Calculated properties

niobium diselenide (P63/mmc, no. 194), atomically thin sheet, thickness 1 layer by DFT (PBE) -> work function Φ 5.60 eV [expt.: NbSe2 (P63/mmc): work function = 5.9 eV]
TaAsO5 (Pnma), neutral As-on-Ta antisite, 28-atom cell, from the pure elements by revTPSS (remark: doubtful: it includes the strain energy of another functional's geometry) -> defect formation energy 7.77 eV
SrPtSi (P213, no. 198), neutral Pt interstitial (Pt(i)), 24-atom supercell, elemental reference states by DFT (PBE) -> defect formation energy 1.00 eV
lithium orthogermanate (Cmcm, no. 63) by DFT (PBE) -> formation enthalpy -2.02 eV per atom
hawleyite (cadmium sulphide), (110) slab, 18.5-Å-thick slab by DFT (LDA) -> ionization potential 6.05 eV [expt.: CdS (phase not stated): ionisation energy = 6.7 eV (single crystal, (110) face, 1x1 surface)]
MgCd3O4 (Amm2) by DFT (r2SCAN) -> cell volume per atom 15.9 A^3/atom
Cu3O4 (Fd-3m) by PBE+U -> calculated bandgap 0.00 eV
rutile iridium oxide, (100) slab, 13.5-Å-thick slab by DFT (PBEsol) -> work function Φ 6.08 eV
Pt2GeCO2 (Pc, no. 7), (010) slab, 16.2-Å-thick slab by DFT (PBE) (remark: doubtful: it includes the strain energy of another functional's geometry) -> E_surf 0.64 J/m²
Ni2Cu3 (C2/m), (001) surface, 3.9 Å film by DFT (LDA) -> work function Φ 4.97 eV
wurtzite magnesium oxide (P63mc, no. 186), (10-10) slab, 8.6-Å-thick slab by HSE03 -> ionization potential 6.40 eV [expt.: MgO (Fm-3m): ionisation energy = 6.7 eV (MIES)]
In3AlGa2P3As3 (Cm), (010) surface, 18.3 Å film by DFT (PBE) -> E_vac − E_CBM 4.00 eV